Calculated properties

r²SCAN run on Y4Co7Ga (R-3m) finished: crystal density = 7.20 g cm⁻³, energy above the convex hull of competing phases = 88 meV atom⁻¹, E_coh = 4.53 eV atom⁻¹, N(E_F) = 0.76 per eV per atom
HSE run on caesium oxide (P-3m1, No. 164) finished: computed E_g (direct) = 2.69 eV, computed fundamental gap including spin–orbit effects = 2.09 eV [measured: Cs2O (R-3m): smallest direct gap 2.2 eV (powder, 4.2 K, optical absorption), band gap 2.0 eV]
band alignment (HSE06, as a correction to r2SCAN+rVV10) run on (110)-oriented Li2CdSiTe3Se surface (Cm, No. 8), against: water (remark: from the mean of two faces 0.6 eV apart; about 0.8 eV less on a face of like energy; a learned potential puts a cut that couldn't be used 0.05 J/m² lower) finished: height of the HSE06 conduction band edge above the water reduction level at pH 7 = 0.55 eV
r²SCAN run on Co3GeAs2 (Pnma) finished: formation enthalpy = -0.18 eV atom⁻¹
r2SCAN+rVV10 run on (011)-oriented K2PbSnI2Cl4 surface (P21/c, No. 14) (remark: perhaps lowered by a distortion) finished: specific surface energy = 0.24 J m⁻²
the study of adsorption in HSE06+D4 (starting from r2SCAN's structures) run on Hf2Mo2SiO12 (Pbcn), (100) surface, slab: large finished: OH adsorption energy (HSE06+D4) = 1.89 eV
r2SCAN+rVV10 run on (011)-oriented In2WO4 surface (P212121, No. 19) finished: VBM depth below vacuum = 5.56 eV
r2SCAN+rVV10 run on sodium fluoride (P63/mmc, No. 194) finished: bulk modulus B_0 = 56 GPa [measured: NaF (villiaumite, Fm-3m): bulk modulus 46.4 GPa (static compression)]
r2SCAN+U+rVV10 run on Cu2(SeO2)(SeO4)2 (P1, No. 1) finished: formation enthalpy = -0.72 eV atom⁻¹
r2SCAN0 run on K4Ta2Se9 (P-1, No. 2) finished: magnetization M = 0.00 Bohr magnetons per atom
r²SCAN run on Hf(CN2)Cl2 (Cmmm) finished: magnetization M = 0.00 Bohr magnetons per atom
r2SCAN+rVV10 run on Li2SiTeO6 (R3) finished: crystal density = 4.55 g cm⁻³, energy above the convex hull of competing phases = 23 meV atom⁻¹, E_coh = 4.87 eV atom⁻¹
HSE run on MgZn2N2 (P-3m1, No. 164) finished: computed band gap E_g = 1.45 eV
rev-vdW-DF2 run on BiSiS3 (R-3, No. 148) finished: crystal density = 4.56 g cm⁻³
r²SCAN run on TiNiGe (Pnma), (013) surface, no spin finished: specific surface energy = 2.08 J m⁻²
r2SCAN+U+rVV10 run on Cu15O8 (R-3m, No. 166) (remark: the magnetic order is undecided) finished: magnetization M = 0.04 Bohr magnetons per atom